Calculated properties

With GGA-PBEsol, we obtain for hexagonal HfNiP in P-6m2 (+1.2% biaxial strain parallel to (0001)) an atomic volume of 14.3 Å³ per atom. Calculations on rhombohedral Ti2Pt2GeSi in R3m (-1.5% [0001] uniaxial strain) with SevenNet-0 (machine-learned potential) yield an elastic strain energy of 0.794 meV/atom and an applied uniaxial stress (σ > 0 for tension) of -0.962 GPa. Calculations on SrZn2P2 in P-3m1 with LDA yield a CBM effective mass of 0.32 m0. Calculations on ZnAl2O4 spinel in Fd-3m (-2.25% uniaxial strain along [111], other dimensions held) with r²SCAN+D3(BJ) (remark: without LO-TO splitting) yield a highest optical phonon frequency at Γ of 812 cm⁻¹. Measurements on unstrained ZnAl2O4 (Fd-3m) find a highest zone-centre phonon of 758 cm⁻¹ (single crystal, Raman).